formula	symmetry	system	experiment	method	remark	result
Tc₃AlC	Pm3̄m, No. 221	-	-	r²SCAN	-	mass per unit volume 8.36 g/cm³; energy above the convex hull of competing phases 265 meV atom⁻¹; atomization energy per atom 6.03 eV atom⁻¹; density of states at the Fermi level 0.63 per eV per atom
NaFe(AsO4)(OH)	Cc	-	-	r²SCAN+U	-	atomic volume 11.1 A^3/atom
BaAg2As2	I4/mmm	-	-	HSE	-	heat of formation -0.57 eV atom⁻¹
YbScAs	I4/mmm	-	-	r²SCAN	-	mass per unit volume 7.09 g/cm³; energy above the convex hull of competing phases 21 meV atom⁻¹; atomization energy per atom 4.11 eV atom⁻¹; density of states at the Fermi level 0.65 per eV per atom
CrZrF₆	P1̄, No. 2	-	-	r²SCAN+rVV10	-	net magnetization 0.00 μB per atom
RbKPtC₂	P3m1, No. 156	-	-	r²SCAN+rVV10	-	atomic volume 24.5 A^3/atom
PbMnO3	Fd-3m	-	-	r²SCAN+rVV10	-	atomic volume 12.2 A^3/atom
half-Heusler TmNiSb	-	-	band gap 0.26 eV (polycrystal, 97% dense, Arrhenius fit of the intrinsic resistivity above 750 K)	HSE	4f levels left out	calculated VBM–CBM gap 0.40 eV
TiNb₂Os₃	P4/mmm, No. 123	-	-	r²SCAN	-	mass per unit volume 14.34 g/cm³; energy above the convex hull of competing phases 42 meV atom⁻¹; atomization energy per atom 7.38 eV atom⁻¹; density of states at the Fermi level 0.80 per eV per atom
Sr₅NbN₅	Pbcm, No. 57	-	-	HSE	-	net magnetization 0.00 μB per atom
cubic CsFeO₂	-	-	-	HSE	-	net magnetization 0.00 μB per atom
AgInI₂	I4/mcm, No. 140	-	-	HSE	-	calculated VBM–CBM gap 1.34 eV
CsVF₄	Pmmn, No. 59	-	-	r²SCAN+U	-	F₂ release energy 7.42 eV per molecule; relative mass loss Δm/m0 for the first F₂ release step 2.4 %
Sr3Co2W2O12	P-4m2	-	-	r²SCAN	-	mass per unit volume 7.02 g/cm³; atomization energy per atom 5.83 eV atom⁻¹
ReOs₄Al₃	Im3̄m, No. 229	-	-	r²SCAN	-	mass per unit volume 15.46 g/cm³; energy above the convex hull of competing phases 88 meV atom⁻¹; atomization energy per atom 6.66 eV atom⁻¹; density of states at the Fermi level 0.37 per eV per atom
Fe₄F₁₃	Cm, No. 8	-	-	r²SCAN+U	-	net magnetization 0.06 μB per atom
Ni₉O₁₀	P1̄, No. 2	-	-	r²SCAN+U	-	highest magnetic moment on any atom 1.66 μB; μ0M 0.00 T; min(E_non-FM) − EFM -71 meV per magnetic atom
distorted 1T-NbTe₂	-	ISPIN = 1	NbTe2 (C2/m): band gap 0 eV (a metal, no gap)	r²SCAN+rVV10	-	calculated VBM–CBM gap 0.00 eV
CsTaTe3	P63/mmc	-	-	HSEsol	-	heat of formation -0.70 eV atom⁻¹
HfRu₃B	P4/mbm, No. 127	-	-	r²SCAN	-	highest magnetic moment on any atom 1.22 μB; μ0M 0.00 T; absolute value of the spin polarization at EF 0.0 %; min(E_non-FM) − EFM -106 meV per magnetic atom
La₃Co₂Sn₄Sb₃	Cmmm, No. 65	-	-	r²SCAN	-	heat of formation -0.62 eV atom⁻¹
Cs₂KMoF₆	Fm3̄m, No. 225	-	-	a test of r²SCAN's magnetic order (no splitting calculated)	-	average altermagnetic splitting ⟨ΔE⟩ from HSE06 0.000 eV
SrPt₃Si₂	P6/mmm, No. 191	-	-	r²SCAN	-	mass per unit volume 11.45 g/cm³; energy above the convex hull of competing phases 39 meV atom⁻¹; atomization energy per atom 5.59 eV atom⁻¹; density of states at the Fermi level 0.60 per eV per atom
Li₅Ga₂Al₃O₁₀	R3m, No. 160	-	-	r²SCAN	-	atomic volume 8.4 A^3/atom
SrTh₂PN₅	I4/mcm, No. 140	-	-	r²SCAN	-	mass per unit volume 8.50 g/cm³; energy above the convex hull of competing phases -13 meV atom⁻¹; atomization energy per atom 6.11 eV atom⁻¹
NaLi3Te2	Pmn21	-	-	r²SCAN	-	net magnetization 0.00 μB per atom
Zn₂MnPCl₃	Pmm2, No. 25	-	-	r²SCAN	-	heat of formation -1.02 eV atom⁻¹
Ba₂CuO₂Br	R3̄m, No. 166	-	-	HSEsol	-	calculated VBM–CBM gap 3.80 eV
Li₄FeO₅	P1̄, No. 2	-	-	r²SCAN	-	atomic volume 8.3 A^3/atom
SrCaVO₄	C2, No. 5	-	-	r²SCAN+U	-	mass per unit volume 4.56 g/cm³; energy above the convex hull of competing phases 41 meV atom⁻¹
KBePO4	Pna21	-	volume 12.51 Å³/atom (diffraction)	r²SCAN	-	atomic volume 12.5 A^3/atom
BaZr(BO₃)₂	R3̄, No. 148	-	-	HSE	-	calculated VBM–CBM gap 6.16 eV